First-principles data

crystal & space group & functional & bulk modulus [GPa] & measured \\
\hline
Ti2ZnN & P63/mmc & DFT-r2SCAN & 153 & - \\
triclinic La$_{2}$AgPdO$_{6}$ & P$\bar{1}$ & DFT-r2SCAN & 149 & - \\
hexagonal Zr$_{3}$Al$_{3}$C$_{5}$ & P6$_{3}$/mmc & DFT-r2SCAN & 206 & bulk modulus = 202 GPa (ceramic) \\
orthorhombic SrIrGe$_{2}$ & Cmcm & DFT-r2SCAN & 92 & - \\
Na2CuF4 & P21/c & DFT-r2SCAN & 54 & bulk modulus = 46.1 GPa (neutron powder diffraction to 5 GPa) \\
orthorhombic ScCuZn$_{2}$ & Cmcm & DFT-r2SCAN & 101 & - \\
hexagonal TlV$_{3}$O$_{6}$(SeO$_{3}$)$_{2}$ & P6$_{3}$ & DFT-r2SCAN & 34 & - \\
Co3Pt & Imm2 & DFT-r2SCAN & 229 & - \\
orthorhombic Ni$_{3}$Cu$_{3}$Ga$_{2}$ & Pmmm & DFT-r2SCAN & 179 & - \\
monoclinic CsRbZnSn & P2$_{1}$/m & DFT-r2SCAN & 13 & - \\
monoclinic CaMnCoAs$_{2}$ & Cm & DFT-r2SCAN & 56 & - \\
orthorhombic ScMgPt & Cmcm & DFT-r2SCAN & 105 & - \\
Ca2ZnN & Cmcm & DFT-r2SCAN & 47 & - \\
monoclinic Sr$_{2}$Bi$_{2}$O$_{5}$ & P2$_{1}$/c & DFT-r2SCAN & 58 & - \\
orthorhombic V$_{3}$Ni$_{5}$ & Cmmm & DFT-r2SCAN & 208 & - \\
triclinic Ni$_{7}$PdSi$_{8}$ & P$\bar{1}$ & DFT-r2SCAN & 178 & - \\
rhombohedral KNaPb$_{2}$Cl$_{6}$ & R3 & r2SCAN+rVV10 & 24 & - \\
monoclinic Ti$_{3}$Ni$_{4}$As$_{4}$ & Pm & DFT-r2SCAN & 152 & - \\
trigonal C$_{9}$H$_{16}$O & P3$_{1}$ & r2SCAN+rVV10 & 11 & - \\
monoclinic SnAs$_{2}$O$_{7}$ & P2$_{1}$/c & DFT-r2SCAN & 37 & - \\
Cs2K4Fe2O5 & C2/m & r2SCAN+U & 37 & - \\
tetragonal NbVMo & I4mm & DFT-r2SCAN & 206 & NbVMo (alloy, Im-3m): bulk modulus = 223.1 GPa (from elastic constants measured by in-situ neutron diffraction) \\
tetragonal Mg$_{8}$Ni & I4/mmm & DFT-r2SCAN & 43 & - \\
C17H17FO2 & P-1 & r2SCAN+rVV10 & 13 & - \\
tetragonal Ti$_{3}$Mn$_{2}$Rh & P4/mmm & DFT-r2SCAN & 162 & - \\
Nd3MnAlS7 & No. 173 & DFT-r2SCAN & 62 & - \\
polar Dion–Jacobson phase CsNdNb$_{2}$O$_{7}$ & - & DFT-r2SCAN & 75 & - \\
cubic ZnSc$_{2}$O$_{4}$ & Fd$\bar{3}$m & DFT-r2SCAN & 165 & - \\
K4AuBr3 & Cmmm & r2SCAN+rVV10 & 17 & - \\
hexagonal magnesium germanide (Mg$_{2}$Ge) & P$\bar{6}$2m & DFT-r2SCAN & 58 & Mg2Ge (Fm-3m): bulk modulus = 54.6 GPa (Voigt average from measured stiffnesses) \\
triclinic C$_{6}$H$_{3}$N$_{2}$SBr & P$\bar{1}$ & r2SCAN+rVV10 & 12 & - \\
RhCu5 & R32 & DFT-r2SCAN & 178 & - \\